Calculated properties

| compound | space group | system | functional | calculated smallest direct gap [eV] | measured |
|---|---|---|---|---|---|
| monoclinic KSnBrI2 | P2_1/m | - | DFT (LDA) | 2.190 | - |
| delta-GaSe | P63mc | +1% uniaxial strain along [11-20] | HSE06+D3(BJ) | 1.769 | GaSe (P63mc): band gap = 3.5 eV (film, 1 layer, 77 K, scanning tunnelling spectroscopy) |
| rhombohedral Zn3MoO6 | R3 | +2% biaxial strain in the (0001) plane | RS-DDH | 3.846 | - |
| In2GaP2Sb | Cm | - | HSE12+SOC | 0.778 | - |